According to B3PW91, w-BN (-1.5% biaxial strain in the (0001) plane) has a calculated E_g (direct) of 10.22 eV. Measurements on BN (hexagonal (layered), P63/mmc) find a smallest direct gap of 6.42 eV (film, 300 K, photocurrent excitation spectroscopy).

According to HSEsol, Cd6S3SeTe2 (P3m1) has a calculated E_g (direct) of 0.810 eV.

At the HSE06 level, CrO3 (Ama2) (-0.75% uniaxial strain along [001]) (remark: doubtful: the step to a band edge, which was taken from another method's bands, may not hold here) shows a calculated E_g (direct) of 3.330 eV. Experiment gives unstrained CrO3 (Ama2) an optical gap of 2.0 eV (crystalline).

According to WC, cubic SrZrO3 (Pm-3m) has a calculated E_g (direct) of 3.590 eV.

At the PBE+D3(BJ) level, Sn3S5Se (P3m1) (at 0.5 GPa) shows a calculated E_g (direct) of 1.234 eV.

At the HSE06 level, TiSi3O8 (P3m1) shows a calculated E_g (direct) of 6.118 eV.

According to HSEsol, Ga2AlN3 (P3m1) has a calculated E_g (direct) of 3.618 eV. In the lab, Ga2AlN3 (alloy, P63mc) shows a band gap of 4.09 eV (film, photoluminescence peak).

According to HSE06, ScAlTa2O8 (Imm2) has a calculated E_g (direct) of 4.282 eV.

At the HSE06@PBE level, CuAu-ordered GaP0.5As0.5 shows a calculated E_g (direct) of 1.588 eV. Experiment gives GaP0.5As0.5 (alloy, F-43m) a smallest direct gap of 2.04 eV (polycrystal, 1e+17 carriers per cm³, 300 K, electroreflectance).

According to GW (G0W0 from PBE), cubic BP has a calculated E_g (direct) of 4.290 eV. In experiments on BP (F-43m), the smallest direct gap is 4.25 eV (film, photo- and electroreflectance).

According to PBE0@PBE, LiOH (P4/nmm) (-2.4% uniaxial strain along [110]) has a calculated E_g (direct) of 6.944 eV.

At the HSE06 level, a free-standing 2D crystal of Sb3In2GaSe6Te3 shows a calculated E_g (direct) of 1.133 eV.

At the WC level, RbCuTiN2 (P-4m2) shows a calculated E_g (direct) of 1.190 eV.

At the HSE06 level, HgZnSSe (P3m1) (+1.6% biaxial strain in the (0001) plane) shows a calculated E_g (direct) of 0.846 eV.

At the HSE06@PBE level, ordered GaSe0.75S0.25 (P3m1) shows a calculated E_g (direct) of 1.675 eV.

According to HSE06@PBE, In3Al2BN6 (Cm) has a calculated E_g (direct) of 2.015 eV.